First-principles data

* NbNi3 in P63/mmc: DFT-r2SCAN E_form -0.27 eV/atom [experiment: NbNi3 (Pmmn): formation enthalpy = -127.2 kJ/mol, or -0.3296 eV/atom (powder, calorimetry)]
* hexagonal MgCN2 in P63/mmc: DFT-r2SCAN cell parameter a 3.253 Å, c lattice constant 9.423 Å, theoretical density 2.474 g/cm3, average distance from each atom to its closest neighbor 1.467 Å
* tetragonal HgNi2Sc3 in P4/mmm: DFT-HSE06 E_form -0.51 eV/atom
* VSiSe in P4/nmm: DFT (LDA) (remark: doubtful: it includes the strain energy of another functional's geometry) E_form -0.52 eV/atom
* tetragonal VHfSi in P4/nmm: DFT-r2SCAN cell volume per atom 15.8 Å³ per atom
* tetragonal Cu2Co2Ti3 in I4/mmm, at 9 GPa: DFT-PBEsol cell volume per atom 12.2 Å³ per atom
* cubic GaSb in F-43m, on the lattice of InSb: PET-OMat-S (machine-learned potential) speed of sound (longitudinal, polycrystalline) 3.181 km/s, transverse elastic wave velocity in the polycrystal 2.201 km/s, ΘD (elastic) 214.9 K [experiment: unstrained GaSb (zincblende, F-43m): Debye temperature = 266 K (300 K)]
* face-centered cubic Ir: DFT-r2SCAN bulk elastic modulus 378 GPa [experiment: bulk modulus = 383 GPa (fcc, powder, 300 K, diamond-anvil cell x-ray diffraction)]